revPBE+D3 predicts that Heusler Co$_{2}$MnSi in Fm$\bar{3}$m, #225 has a spin contribution to the Co magnetic moment of 1.08 μB and a spin contribution to the Mn magnetic moment of 2.86 μB. As measured, it has an ordered moment of 0.75 μB (Heusler, for Co) and an ordered moment of 3.57 μB (Heusler, for Mn).
r2SCAN+rVV10 predicts that cobalt niobium oxide (Co$_{4}$Nb$_{2}$O$_{9}$) in P$\bar{3}$c1, #165 has a spin contribution to the Co magnetic moment of 2.52 μB. Experiment gives it an ordered moment of 2.52 μB (for Co, the larger of two Co sites' moments, at 5 K, by neutron diffraction, on a powder).
LAK predicts that cobalt titanium oxide (CoTiO$_{3}$) in R$\bar{3}$, #148 has a spin contribution to the Co magnetic moment of 2.58 μB. Experimentally, it has an ordered moment of 3.08 μB (ilmenite, for Co, 1.5 K, neutron powder diffraction).
HSE06 gives Co2Si in Pnma a spin contribution to the Co magnetic moment of 1.62 μB.
r2SCAN+D3 gives perovskite KCoF3 in Pm-3m a spin contribution to the Co magnetic moment of 2.57 μB. When it is measured, the ordered moment is 3.3 μB (perovskite, for Co).
r²SCAN predicts that cubic CoSe$_{2}$ in Pa$\bar{3}$, #205 has a spin contribution to the Co magnetic moment of 1.12 μB.
HSE06+D3 gives cobalt boride (Co$_{2}$B) in I4/mcm, #140 a spin contribution to the Co magnetic moment of 1.80 μB. In experiments on it, the ordered moment is 0.764 μB (for Co, saturation magnetization).
optB86b-vdW gives C15 TaCo$_{2}$ in Fd$\bar{3}$m, #227 a spin contribution to the Co magnetic moment of 0.33 μB.